Computed values

Compound, Symmetry, Case, Theory, Remark, Result, experiment
WVSe₄, "P6̄m2, #187", -0.75% uniaxial deformation along [11̄00], vdW-DF-cx, -, net magnetic moment μ 0.14 μB per atom, -
ZnNiTi₂O₆, "R3, #146", -, PBE, -, ΔEf -2.25 eV/atom, -
Cu2ClBr, P3m1, -, GFN1-xTB (tight binding), -, me* 0.37 m₀, -
beta-MoGe₂, -, +0.5% (001) biaxial strain, PBEsol, -, volume 15.0 Å³/atom, unstrained MoGe2 (Pnma): volume 15.65 Å³/atom (diffraction)
TaV₃O₈, "Cmmm, #65", in the unit cell of TaNb₃O₈, PBE, -, density of electronic states g(E) within roughly 0.4 eV on either side of the Fermi level 0.520 states/eV per atom; spin polarization around the Fermi energy 97.92 %; maximum local spin moment 1.390 Bohr magnetons, -
ZrSe2, -, "sheet, +3% uniaxial strain in its plane, at right angles to a shortest lattice vector", r2SCAN, -, ionization potential 5.86 eV, -
Sc₅Sn₃, "P6₃/mcm, #193", -, MS2, doubtful: it includes the strain energy of another functional's geometry, ΔEf -0.76 eV/atom, -
CuAlSiO₄, "I2₁2₁2₁, #24", under an applied pressure of 3 GPa, rSCAN, doubtful, directionally averaged hole effective mass (harmonic mean) 6.591 m₀, -
MoS₂, -, "two-dimensional structure, +0.5% in-plane uniaxial strain perpendicular to the shortest lattice vector", non-SCC DFTB+LJ (tight binding), -, strain energy 0.337 meV/atom; uniaxial stress as force per unit width (positive for tension) 0.709 N/m, -
Mg₂CdO₃, "Immm, #71", -, optB88-vdW, -, volume 11.1 Å³/atom, -
NiAs-type MoN, -, +2% uniaxial deformation along [11̄00], PET-OMAD-S (machine-learned potential), -, volume 9.9 Å³/atom, unstrained MoN (P63mc): volume 10.01 Å³/atom (diffraction)
CdInAlO₄, "Imma, #74", shear strain of +1.12% between the [001] and [100] directions, SevenNet-l3i5 (machine-learned potential), -, strain energy 0.375 meV/atom; shearing stress 0.855 GPa, -
CaCu5-type SrCu₅, -, +1.5% (0001) biaxial strain, PET-OMat-S (machine-learned potential), -, volume 16.3 Å³/atom, unstrained SrCu5 (P6/mmm): volume 16.21 Å³/atom (diffraction)
YTe, "P6̄m2, #187", -, PBE, without LO-TO splitting, top zone-centre optical mode 171 cm-1, -
antiperovskite Ca₃NSb, -, -, PBEsol, -, B0 62 GPa, -
Ba₂TiRuO₆, "P4/mmm, #123", -1% (001) biaxial strain, TPSS, -, calculated band-gap energy 0.00 eV, -